compound  symmetry  system  method  remark  result  lab value
SnZnSe2  -  sheet  DFT (PBE)  doubtful  ionisation energy 6.2 eV  -
Ta  Im$\bar{3}$m  pressurized to 2 GPa  MACE-MPA-0 (machine-learned potential)  -  speed of sound (longitudinal, polycrystalline) 4.014 km/s; v$_{t}$ (polycrystal) 1.492 km/s; Debye temperature Θ$_{D}$ from the average sound velocity 192.0 K  Ta (Im-3m) at ambient pressure: longitudinal speed of sound 4.1 km/s (polycrystal, 293 K), transverse speed of sound 2036 m/s (293 K); Ta (bcc, Im-3m) at ambient pressure: Debye temperature 245 K (298 K)
Pd2GeSi  P21  -  PET-OMat-S (machine-learned potential)  -  bulk elastic modulus 77 GPa  -
AgAuPdSn  Pm  on the lattice of AgCuPdSn  DFT (PBEsol)  -  mean nearest-neighbour distance 2.754 Å; average Au-site bond length (12 nearest neighbors) 2.830 Å  -
Zn2AsI  P3m1  -  DFT (PBEsol)  -  atomic volume 23 Å³/atom  -
Ga5AlN6  P3m1  -  GLLB-SC  -  electron band mass 0.22 m_e  -
ordered LiCl$_{0.75}$Br$_{0.25}$  C2/m  -  DFT (PBEsol)  doubtful  direction-averaged hole mass m$_{h}$ (harmonic mean) 1.026 m_e  -
FeIr$_{6}$Pd  P4/mmm  -  DFT (PBE)  -  atomic volume 14 Å³/atom  -
CrSi  F-43m  -  DFT (PBE)  -  atomic volume 21 Å³/atom  CrSi (P213): volume 12.33 Å³/atom (diffraction)
ZrW$_{3}$N$_{4}$  C2/m  -  DFT (PBEsol)  -  average W-site bond length (6 nearest neighbors) 2.208 Å  -
MoW$_{3}$S$_{2}$Se$_{6}$  -  ultrathin sheet, both in-plane lattice constants changed by +3%  GFN1-xTB (tight binding)  -  energy difference ΔE with respect to the unstrained lattice 19.62 meV per atom; mean in-plane 2D stress (positive = tensile) 3.188 N/m  -
Fe$_{4}$CoPt$_{2}$Ni  Cm  under biaxial strain of -0.75% in the (001) plane  optB88-vdW  -  near-Fermi-level density of states (DOS, window half-width ≈ 0.2 eV) 0.881 states/eV per atom; degree of spin polarisation around E$_{F}$ -31.42 %; largest atomic spin magnetic moment 2.688 Bohr magnetons  -
SrHfO$_{3}$  Imma  under uniaxial strain of -0.5% in the [100] direction  DFT (PBEsol)  -  energy difference ΔE with respect to the unstrained lattice 0.300 meV per atom; uniaxial stress (tension positive) -1.234 GPa  -
SnPtS$_{3}$Se  -  ultrathin sheet, uniaxial strain ε$_{xx}$ = +6%, x ∥ shortest lattice vector  PBE0@PBE  doubtful  conduction band minimum below the vacuum level 4.6 eV  -
C14 TaCo2  P63/mmc  spins ferromagnetic  DFT (PBE)  -  atomic volume 13 Å³/atom  TaCo2 (Fd-3m): volume 12.59 Å³/atom (diffraction)
MoSi2-type Au$_{2}$Al  I4/mmm  -  r2SCAN meta-GGA  without LO-TO splitting  highest Γ-point phonon frequency 194 cm-1  -